How well do first-principles methods describe C4H12N2NiO6S2 (P21/c)?

Volume: calculated: r²SCAN+rVV10 8.63 Å³/atom | lab: 9.00 Å³/atom (293 K, diffraction)